Calculated properties

Ta2W3Mo4 (No. 164) was studied in AM05, where its calculated band gap equals 0.0 eV.

Ba5Ga (No. 123) was studied in HISS, where its calculated band gap equals 0.0 eV.

Cu7P (No. 225) was studied in MS2, where its calculated band gap equals 0.0 eV.

Within optB88-vdW, Ru2CuAl3 (No. 65) is found to have a calculated band gap of 0.0 eV.

Within BLYP, ZnTe (No. 160) is found to have a calculated band gap of 0.7 eV. Experiment gives ZnTe (F-43m) a band gap of 2.39 eV (2 K).

In3GaAl2N6 (No. 156) was studied in HSE06 hybrid DFT, where its calculated band gap equals 1.6 eV.

ε-InSe (under uniaxial strain of +2.4% in the [0001] direction) was studied in rVV10 (remark: doubtful: the gap is so narrow that the bands may be crossed or inverted), where its calculated band gap equals 0.1 eV. As measured, unstrained InSe (P-6m2) has a band gap of 1.31 eV (4 K, near-band-edge photoluminescence peak).

3R-NbS2 (shear strain of +4.5% between the [11-20] and [0001] directions) was studied in r2SCAN+D3(BJ)-ATM, where its calculated band gap equals 0.0 eV. Experiment gives unstrained NbS2 (phase not stated) a band gap of 0 eV (a metal, no gap).

Within HSE06 hybrid DFT, Ca3Cd2Cu2As4 (No. 164) (-2.25% biaxial strain parallel to (11-20)) is found to have a calculated band gap of 0.8 eV.

Within GAM, HgZn3STe3 (No. 156) (+0.8% biaxial strain parallel to (10-10)) is found to have a calculated band gap of 0.0 eV.

Within HSE06 hybrid DFT, BaS3 (Aea2) (-1.2% uniaxial strain along [010]) is found to have a calculated band gap of 2.2 eV. As measured, BaS3 (P-421m) has a band gap of 2.51 eV (nanostructure, diffuse reflectance).

Within HSE06 hybrid DFT, HfPtSn2S8 (No. 12) is found to have a calculated band gap of 1.6 eV.

Within r2SCAN+SOC, Ag2LaAs2 (No. 164) is found to have a calculated band gap of 0.0 eV.

BaCu2BP (No. 107) (at the lattice parameters of BaIr2BP) was studied in r2SCAN meta-GGA, where its calculated band gap equals 0.0 eV.

TiSnS3Te (No. 156) was studied in SCAN+rVV10, where its calculated band gap equals 0.0 eV.

SnPtS2Te2 (No. 10) (under uniaxial strain of -2.4% in the [100] direction) was studied in HSE12s, where its calculated band gap equals 0.4 eV.

RuRh3Al4 (P4/mmm) was studied in HSE06 hybrid DFT, where its calculated band gap equals 0.0 eV.

double perovskite Ba2ZnWO6 was studied in DFT (PBEsol), where its calculated band gap equals 3.0 eV.

Within PBEsol+DMFT, Ir2Ni2GeSi (No. 99) is found to have a calculated band gap of 0.0 eV.

HfMoGe2 (No. 166) was studied in DFT (PBEsol), where its calculated band gap equals 0.0 eV.

BePbZnCdS4 (No. 82) was studied in HSE06 hybrid DFT, where its calculated band gap equals 1.7 eV.

ZnSe (P3m1) (+3% biaxial strain in the (0001) plane) was studied in vdW-DF-cx, where its calculated band gap equals 1.0 eV. Experimentally, unstrained ZnSe (F-43m) has a band gap of 2.58 eV (298 K, direct).

Within LC-ωPBE, Sr3V2O8 (R-3m) (+3% biaxial strain in the (10-10) plane, other dimensions held) is found to have a calculated band gap of 10.7 eV. Experiment gives unstrained Sr3V2O8 (R-3m) an optical gap of 3.75 eV (powder, diffuse reflectance edge).

Within AM05, TiPdS2 (No. 187) is found to have a calculated band gap of 0.0 eV.